Calculated properties

Formula	Symmetry	Case	expt.	Method	Remark	Result
SnTiO$_{3}$	P2$_{1}$/m, no. 11	(010) facet, 5.6 Å thick layer	-	PBEsol+U	doubtful: it includes the strain energy of another functional's geometry	E$_{surf}$ 0.74 J/m²
BaTlSb	P6$_{3}$mc, no. 186	-	-	PBEsol	-	CBM effective mass 0.26 mₑ
4Ha-tantalum(IV) selenide	-	atomically thin sheet, 1 monolayer	TaSe2 (P63/mmc): work function 5.5 eV (film, 4 layers, in-situ ultraviolet photoemission)	r2SCAN+rVV10	-	vacuum work function 5.57 eV
BaAl$_{2}$S$_{4}$ (barium aluminum sulfide)	I422, no. 97	-	-	HSE06	doubtful	harmonic mean of the directional hole effective masses 1.702 mₑ